Computed values

formula, symmetry, functional, result, measured
MgWO6Te, "R3, #146", r2SCAN+rVV10, gap slope with pressure -43.8 meV/GPa; calculated gap slope with log volume 1.90 eV; calculated least direct gap slope with log volume 2.73 eV; hydrostatic bulk modulus 43.3 GPa, -
AlCu3Y2, "P63/mmc, #194", r²SCAN, states at the Fermi level 0.48 per eV per atom, -
InHfS2, R-3m, r²SCAN, wavelength (dip in reflectance) 520 nm; reflectance (dip in reflectance) 21 %, -
Al5Mn, "Pmma, #51", r²SCAN, states at the Fermi level per eV per atom of its element (Mn 3d) 0.72; states at the Fermi level per eV per atom of its element (Al 3p) 0.19, -
Al6Re, "Cmcm, #63", r²SCAN, calculated band gap with spin-orbit coupling 0.00 eV, "band gap = 0 eV (a metal, no gap)"
Y4Ge2C, "Cmce, #64", r²SCAN, mean Bader charge (Y) 1.69 e; mean Bader charge (Ge) -2.24 e; mean Bader charge (C) -2.27 e, -
PuU2Sr3N6, "C2/m, #12", r²SCAN, "sizes of spin moments (with spin-orbit coupling, U) 1.01 μB; sizes of spin moments (with spin-orbit coupling, Pu) 4.12 μB; net spin moment (with spin-orbit coupling) 7.51 μB per formula unit", -
ZrTe3, P21/m, r2SCAN+rVV10, permittivity at 633 nm (ε1) 4.3; permittivity at 633 nm (ε2) 8.3, -
Ga6NbZr, "P4/mmm, #123", r²SCAN, mean Bader basin volume (Zr) 14.7 Å³; mean Bader basin volume (Nb) 16.1 Å³; mean Bader basin volume (Ga) 16.7 Å³, -
Li2Na3I3Br2, "I4/mmm, #139", r2SCAN+rVV10, hole mass (in the ab plane) 1.4 m_e, -
TiZr2HfN, "P4/mmm, #123", r²SCAN, mean Bader basin volume (Hf) 21.3 Å³; mean Bader basin volume (Zr) 18.9 Å³; mean Bader basin volume (Ti) 19.0 Å³; mean Bader basin volume (N) 12.3 Å³, -
TlKCO3, "C2/c, #15", r²SCAN, r2SCAN gap without the coupling 3.65 eV, -
Na2Ca2(CO3)3, Amm2, r²SCAN, elastic constant (C44) 35.2 GPa; elastic constant (C55) 30.1 GPa; elastic constant (C66) 30.3 GPa, -
Ir6MnNb, "P-6m2, #187", r²SCAN, states at the Fermi level per eV per atom of its element (Nb 4d) 0.23; states at the Fermi level per eV per atom of its element (Mn 3d) 0.45; states at the Fermi level per eV per atom of its element (Ir 5d) 0.53, -
CrMo2V, "P4/mmm, #123", r²SCAN, absorption of a small sphere in water (400 to 700 nm) 9.1 μm²/μm³; absorption of a small sphere in water (700 to 1350 nm) 3.6 μm²/μm³, -
CaTlI3, "Cmcm, #63", r2SCAN+rVV10, hole mass (along a) 1.4 m_e; hole mass (along b) 1.5 m_e; hole mass (along c) 2.6 m_e, -